Li11CuMo6O24 (P1) | HSE06 | theoretical smallest direct gap: 4.24 eV | theoretical electronic band gap E_g with SOC included: 4.21 eV | mass density: 3.14 g/cm^3 | formation energy with respect to competing phases: 35 meV atom⁻¹
tetragonal ordered AcGa0.5Al0.5O3 (P4/mmm) | HSE06 | theoretical smallest direct gap: 5.56 eV | theoretical electronic band gap E_g with SOC included: 5.41 eV
hexagonal AgAl2AuO4 (P-6m2) | HSE06 | theoretical smallest direct gap: 2.71 eV | theoretical electronic band gap E_g with SOC included: 1.37 eV
cubic O2Po (Fm-3m) | r2SCAN0 | theoretical smallest direct gap: 5.45 eV | mass density: 10.16 g/cm^3; vs expt.: density 8.9 g/cm³
orthorhombic AsAuMgRb2 (Cmcm) | HSE06 | theoretical smallest direct gap: 0.39 eV | theoretical electronic band gap E_g with SOC included: 0.46 eV
monoclinic Cu3Hf5In3Pb2Pt2 (Cm) | HSE06 | theoretical smallest direct gap: 0.50 eV | theoretical electronic band gap E_g with SOC included: 0.25 eV
monoclinic CdGaLiMgO4 (Pc) | HSE06 | theoretical smallest direct gap: 3.83 eV
monoclinic O12SbW2Y3 (Pc) | HSE06 | theoretical smallest direct gap: 3.00 eV
AlSb (F-43m) | r2SCAN+rVV10 | theoretical smallest direct gap: 2.10 eV; vs expt.: smallest direct gap 2.22 eV (zincblende)
triclinic GeHg10S8Se4Tc (P1) | HSE06 | theoretical smallest direct gap: 0.68 eV
gadolinium orthoferrite (FeGdO3) | HSE06 | theoretical smallest direct gap: 3.63 eV; vs expt.: band gap 2.21 eV (powder, UV-vis absorption)
cubic AgAlCs2F6 (Fm-3m) | HSE06 | theoretical smallest direct gap: 5.72 eV
orthorhombic Al2O5Sr2 (Ima2) | HSE06 | theoretical smallest direct gap: 4.70 eV | theoretical electronic band gap E_g with SOC included: 4.70 eV | mass density: 4.61 g/cm^3 | formation energy with respect to competing phases: 68 meV atom⁻¹
Ti3B4O6N4 (P312) | HSE06 | theoretical smallest direct gap: 1.88 eV
monoclinic ordered Ge0.5Si0.5O2 (C2/c) | HSE06 | theoretical smallest direct gap: 6.36 eV | mass density: 3.68 g/cm^3 | formation energy with respect to competing phases: 45 meV atom⁻¹
monoclinic N7Sc2Ta3 (C2/m) | HSE06 | theoretical smallest direct gap: 1.66 eV